orthorhombic UIrGe2 in Immm, No. 71
functional: r²SCAN
E_f: -0.64 eV/atom

monoclinic CuMnGaO4 in C2/c, No. 15
functional: r²SCAN
net magnetic moment μ: 0.00 μ_B/atom

trigonal LiH2F3 in P3121, No. 152
functional: GGA-PBE
net magnetic moment μ: 0.00 μ_B/atom

monoclinic anhydrous sodium alum in C2/m, No. 12
functional: G0W0 with spin-orbit coupling
calculated E_gap: 9.71 eV

monoclinic KLa2TaO6 in P21/c, No. 14
functional: r²SCAN
calculated E_gap: 4.66 eV

monoclinic CrTh2VS6 in P21/c, No. 14
functional: r²SCAN
largest atom-resolved magnetic moment: 3.24 μ_B
magnetization: 0.00 T
FM stabilisation energy against the most favourable competing order: -34 meV per magnetic atom

orthorhombic PbLuCuSe3 in Cmcm, No. 63
functional: HSE
calculated minimum vertical gap between the valence and conduction bands: 2.16 eV

monoclinic LiGaGe2Se6 in Cc, No. 9
functional: GGA-PBE
E_f: -0.51 eV/atom

monoclinic Ni3Fe2Te2O12 in C2, No. 5
functional: r²SCAN
largest atom-resolved magnetic moment: 3.85 μ_B
magnetization: 0.00 T
FM stabilisation energy against the most favourable competing order: -53 meV per magnetic atom

orthorhombic KYbH3 in Pnma, No. 62
functional: GGA-PBE
mass density: 4.08 g/cm^3
energy above the convex hull of competing phases: 92 meV per atom
E_coh: 2.21 eV/atom
N(EF): 0.41 per eV per atom

hexagonal La2ZnSi3 in P6/mmm, No. 191
functional: r²SCAN
E_f: -0.76 eV/atom

Zr3TiAl2 in P-6m2
functional: r²SCAN
mass density: 5.32 g/cm^3
energy above the convex hull of competing phases: 44 meV per atom
E_coh: 5.18 eV/atom
N(EF): 0.93 per eV per atom

orthorhombic PbGa2O4 in Ama2, No. 40
functional: GGA-PBE
E_f: -1.65 eV/atom

β-thallium(I) tellurite
functional: r2SCAN+rVV10
mass density: 8.28 g/cm^3
energy above the convex hull of competing phases: 16 meV per atom
E_coh: 3.63 eV/atom

MoO3 in Ima2
functional: r2SCAN+U
net magnetic moment μ: 0.00 μ_B/atom

orthorhombic CaMg7Te16O40 in P222, No. 16
functional: DD-r2SCANH with spin-orbit coupling
calculated E_gap: 5.76 eV

monoclinic Sr2La6O11 in C2/m, No. 12
functional: r²SCAN
calculated minimum vertical gap between the valence and conduction bands: 3.77 eV

tetragonal Hf2VTe2 in I4/mmm, No. 139, no spin
functional: r2SCAN+rVV10
mass density: 9.55 g/cm^3
E_coh: 5.24 eV/atom
N(EF): 0.565 per eV per atom

tetragonal KYMo2O8 in P422, No. 89
functional: r²SCAN
bulk modulus: 85 GPa

ZrCo3B2 in P6/mmm
functional: GGA-PBE
modulus of elasticity in shear: 135.4 GPa
Young's modulus: 343 GPa

hexagonal K3MoS3 in P-62m, No. 189
functional: r2SCAN+rVV10
largest atom-resolved magnetic moment: 1.74 μ_B
magnetization: 0.00 T
FM stabilisation energy against the most favourable competing order: -87.6 meV per magnetic atom

rhombohedral RaThF6 in R-3c, No. 167
functional: HSE
calculated minimum vertical gap between the valence and conduction bands: 8.35 eV

rhombohedral K2Mg(SeO3)2 in R-3m, No. 166
functional: r2SCAN+rVV10
net magnetic moment μ: 0.00 μ_B/atom

monoclinic MgFeMo2O8 in C2/m, No. 12
functional: r2SCAN+U
mass density: 4.34 g/cm^3
energy above the convex hull of competing phases: 14 meV per atom

Co2S3 in R3
functional: r²SCAN
volume: 16.3 Å^3/atom

Mn4Te3S in Cmcm
functional: r2SCAN+rVV10
volume: 22.2 Å^3/atom

tetragonal Sr2Mn5Sb4F2 in P-4m2, No. 115
functional: r²SCAN
calculated E_gap: 0.54 eV

cadmium thiogallate (CdGa2S4)
functional: vdW-DF3-opt2
net magnetic moment μ: 0.00 μ_B/atom

orthorhombic Na2Pd3Si5 in Ibam, No. 72
functional: r²SCAN
E_f: -0.33 eV/atom

PdRuO4 in Cmmm
functional: r²SCAN
mass density: 7.06 g/cm^3
energy above the convex hull of competing phases: -16 meV per atom
E_coh: 4.47 eV/atom
N(EF): 0.30 per eV per atom

rhombohedral nitrogen(IV) oxide in R3m, No. 160
functional: r²SCAN
volume: 13.2 Å^3/atom
lab value: NO2 (P21/c): volume 13.54 Å³/atom (228 K, diffraction)

SmTaON2 in P212121
functional: GGA-PBE
mass density: 9.62 g/cm^3